Calculated properties

ZrNH (space group No. 129); DFT (PBEsol); atomic volume 11.4 Å³/atom
YLa$_2$O$_3$ (space group No. 164); SevenNet-0 (machine-learned potential); atomic volume 16.2 Å³/atom
ordered Mo$_{0.25}$W$_{0.75}$Rh$_2$ (space group No. 8); SevenNet-0 (machine-learned potential); atomic volume 14.7 Å³/atom
TaTiMoAl8Ni (space group P3m1); PET-OMat-S (machine-learned potential); atomic volume 15.1 Å³/atom
MnFeVGeN (space group No. 69); SevenNet-0 (machine-learned potential); atomic volume 11.2 Å³/atom
Sr2Ca3Ir2 (space group P-1); DFT (PBEsol); atomic volume 28.1 Å³/atom
AlGa$_2$La$_4$ (space group No. 166); SevenNet-l3i5 (machine-learned potential); atomic volume 30.5 Å³/atom
Fe3Ge (space group Pm-3m); PET-OMat-S (machine-learned potential); atomic volume 12.0 Å³/atom [experiment: Fe3Ge (P63/mmc): volume 12.21 Å³/atom (diffraction)]
Zn$_4$Cu$_2$Mg (space group No. 139); DFT (r2SCAN); atomic volume 14.2 Å³/atom
Al$_2$NP (space group No. 1); DFT (PBEsol) (remark: doubtful: it relaxed to a cell whose proportions differ from the given one's by over 8%); atomic volume 14.7 Å³/atom
TiTa2W2Mo4 (space group C2/m); DFT (r2SCAN); atomic volume 16.2 Å³/atom
PdCs$_2$TeSe (space group No. 26); r2SCAN+D3(BJ); atomic volume 34.7 Å³/atom